Calculated properties

hybrid DFT (HSE06) run on NaSrHfTaO6 (P21) finished: atomic volume = 13 Å³ per atom
r2SCAN+U+rVV10 run on Fe₁₂SiO(OH)₂₆ (Cm) finished: atomic volume = 11 Å³ per atom
r2SCAN+rVV10 run on ThSi (Fm-3m) finished: atomic volume = 27 Å³ per atom; vs experiment: ThSi (Pnma): volume 24.08 Å³/atom (diffraction)
DFT (r2SCAN) run on WNiPt (Pmmn) finished: atomic volume = 14 Å³ per atom
DFT (r2SCAN) run on Ni₁₆Ag₃Sn₃As₇ (R3m) finished: atomic volume = 13 Å³ per atom
DFT (r2SCAN) run on Ge₃Te₅ (P-3m1) finished: atomic volume = 29 Å³ per atom
DFT (r2SCAN) run on Sc₃Zr₃Ni₂H (Cm) finished: atomic volume = 18 Å³ per atom
DFT (r2SCAN) run on TaO(AsO4) (Cmc21) finished: atomic volume = 16 Å³ per atom
DFT (r2SCAN) run on YScO₂ (R-3m) finished: atomic volume = 17 Å³ per atom
DFT (r2SCAN) run on Li3Ta6W2Ir8Al5Sn3 (R3m) finished: atomic volume = 17 Å³ per atom
r2SCAN+rVV10 run on CaGa₂Te₄ (Cccm) finished: atomic volume = 31 Å³ per atom
DFT (r2SCAN) run on BaPtO3 (Pm-3m) finished: atomic volume = 13 Å³ per atom